We ran optPBE-vdW on BiLuO2 [R-3m, No. 166] and found that its theoretical energy gap is 0.00 eV.
When Ag2LaMg [Fm-3m, No. 225] is calculated with OFR2, the average volume per atom is 22.8 Å3/atom.
We ran r2SCAN on SrGaP [P4/nmm] (on the lattice of SrSnP) (remark: without LO-TO splitting) and found that its highest Γ-point phonon frequency is 376 cm-1.
We ran BEEF-vdW on Ga2GeS [I-42d, No. 122] and found that its average volume per atom is 23.5 Å3/atom.
We ran HSE06 on Al2NP [P-4m2, No. 115] (-2.4% uniaxial strain along [100], other dimensions held) and found that its theoretical energy gap is 0.00 eV.
We ran PET-MAD-S 1.6 (machine-learned potential) on AlSiO3 [P-31m] and found that its elastic constant C44 is 58.13 GPa, its polycrystalline Poisson's ratio ν (Hill average) is 0.261, its longitudinal wave velocity of the polycrystalline aggregate is 9.426 km s⁻¹, its polycrystalline transverse sound velocity is 5.364 km s⁻¹ and its Debye temperature derived from elastic moduli is 805.1 K.
When AlIrLi2O4 [P2/m, No. 10] (-2% biaxial strain in the (100) plane) is calculated with r2SCAN, the theoretical energy gap is 1.73 eV.
When Ga2Nb3 [P4/mbm, No. 127] is calculated with MACE-MPA-0 (machine-learned potential), the lowest q = 0 optical phonon frequency ν_opt (minus sign if imaginary) is 92.71 cm-1.
We ran PET-OMAD-S (machine-learned potential) on Y3CuZn2Al3 [P-62m] (remark: without LO-TO splitting) and found that its highest Γ-point phonon frequency is 282 cm-1.
When lead hexafluorozirconate [Fm-3m, No. 225] is calculated with G0W0+BSE, the binding energy of the first direct exciton is 1.694 eV, the lowest optically allowed excitonic transition energy is 7.742 eV and the n_BSE(589 nm) is 1.513.
When IrV [I4_1/amd, No. 141] is calculated with PBEsol, the average volume per atom is 13.5 Å3/atom. As measured, IrV (P4/mmm) has a volume of 14.00 Å³/atom (diffraction).
When F2Ga2MoO8W [P-4m2, No. 115] (+1.6% uniaxial strain along [100]) is calculated with r2SCAN, the strain energy per atom is 1.950 meV per atom and the σ_uniaxial (tensile > 0) is 2.993 GPa.
When Zr2AlC [R3m] (on the lattice of Ti2AlC) is calculated with SevenNet-0 (machine-learned potential) (remark: without LO-TO splitting), the highest Γ-point phonon frequency is 584 cm-1.
When Lu2PtAg [P4/mmm] is calculated with PET-OMat-S (machine-learned potential), the bulk modulus B is 87 GPa.
When STi2 [P6_3/mmc, No. 194] (on the lattice of Hf2S) is calculated with HSE06 (remark: without LO-TO splitting), the highest Γ-point phonon frequency is 223 cm-1.
When AuGeTe4 [C2/m, No. 12] (+2.4% biaxial strain in the (010) plane) is calculated with rev-vdW-DF2, the average volume per atom is 28.6 Å3/atom.
We ran r2SCAN on BiGaInN [Pmn2_1, No. 31] (on the lattice of InGaNSb) (remark: without LO-TO splitting) and found that its highest Γ-point phonon frequency is 563 cm-1.
We ran WC on CaIn2Te4 [I4/m] and found that its conduction-band effective mass is 0.31 m_0.
We ran rVV10 on gallium germanium telluride [C2/m, No. 12] (+2.25% uniaxial strain along [100]) (remark: doubtful: it relaxed to a cell whose proportions differ from the given one's by over 8%) and found that its lowest q = 0 optical phonon frequency ν_opt (minus sign if imaginary) is 37.66 cm-1.
When zirconium disulfide [P2_1/m, No. 11] is calculated with SCAN, the theoretical energy gap is 1.34 eV. When ZrS2 (1T octahedral layered, P-3m1) is measured, the band gap is 1.68 eV.
We ran OFR2 on CuGeTi [P4/nmm, No. 129] (remark: doubtful: it includes the strain energy of another functional's geometry) and found that its ΔHf is -0.46 eV per atom.
When Al2C4Ti5V [P3m1, No. 156] is calculated with r2SCAN, the electrical resistivity at 300 K is 32.9 μΩ-cm.
We ran MACE-MPA-0 (machine-learned potential) on O7Sb2Sc2Sr [R32, No. 155] and found that its polycrystalline shear modulus in the Voigt-Reuss-Hill approximation is 12.31 GPa, its VRH-averaged elastic modulus E is 33.29 GPa, its elastic constant C11 is 80.79 GPa, its elastic constant C12 is 51.18 GPa, its elastic constant C13 is 21.02 GPa and its elastic constant C33 is 35.83 GPa.
We ran TPSS on zinc-blende gallium nitride [F-43m, No. 216] and found that its average volume per atom is 11.6 Å3/atom. Experimentally, GaN (P63mc) has a volume of 11.52 Å³/atom (diffraction).